- trigonal ordered Mg0.5Zn0.5O (P3m1, No. 156): SevenNet-l3i5 (machine-learned potential) volume 12.3 Å³ per atom
- rhombohedral ordered Ge0.25Si0.75 (R3m, No. 160): GFN1-xTB (tight binding) shear modulus (Hill average) 43.05 GPa, Young's modulus (Hill average) 109.8 GPa, elastic constant C11 145.4 GPa, elastic constant C12 53.12 GPa, elastic constant C13 45.46 GPa, elastic constant C33 153.3 GPa
- cubic ZnTe (F-43m, No. 216), (001)-plane biaxial strain: +1%: SevenNet-0 (machine-learned potential) energy relative to the unstrained cell 0.824 meV/atom, mean in-plane stress, positive in tension 0.444 GPa
- TaSbO5 (Cmcm): PET-MAD-S 1.6 (machine-learned potential) volume 13.7 Å³ per atom
- triclinic V6NiFe2O18 (P-1, No. 2): PBE+U largest spin moment on one atom 3.720 μB
- cubic TiAlCaLaO6 (F-43m, No. 216): HSE06 hybrid DFT calculated smallest direct gap 4.505 eV
- rhombohedral ordered Cd0.5Zn0.5Se0.5Te0.5 (R3m, No. 160), uniaxial strain ε = +0.5% along [1-100]: Stillinger-Weber (force field) (remark: without LO-TO splitting) highest zone-center phonon 297 cm⁻¹
- monoclinic Al2InSc3N6 (C2, No. 5): DFT (PBEsol) volume 10.5 Å³ per atom
- monoclinic ZrY2O5 (C2/c, No. 15): DFT (PBE) electron effective mass 2.44 electron masses
- orthorhombic Cr2MgO4 (Cmc21, No. 36), uniaxial strain ε = -0.5% along [001]: DFT (PBE) volume 9.5 Å³ per atom; vs measured: unstrained Cr2MgO4 (Fd-3m): volume = 10.32 Å³/atom (293 K, diffraction)
- orthorhombic PAsO4 (Pnma, No. 62), (001)-plane biaxial strain: -0.8%: PBE+rVV10L hole mass (harmonic mean over directions) 2.802 m_e
- KAgCl2 (P-3m1): HSE06@PBE calculated band gap 4.15 eV
- FeSi (P213), on the lattice of RuSi: DFT (PBEsol) lowest optical phonon at the zone centre (negative if imaginary) 158.4 cm⁻¹
- tetragonal ordered BaZr0.5Ti0.5O3 (P4mm, No. 99): revPBE (remark: doubtful: it includes the strain energy of another functional's geometry) energy relative to the Fm-3m structure -6.81 meV/atom
- orthorhombic Ti4Ta5HfSi6 (Amm2, No. 38): SevenNet-l3i5 (machine-learned potential) volume 15.8 Å³ per atom
- tetragonal ZnAgZrC2 (I-4m2, No. 119): PET-OMAD-S (machine-learned potential) elastic constant C44 0.97 GPa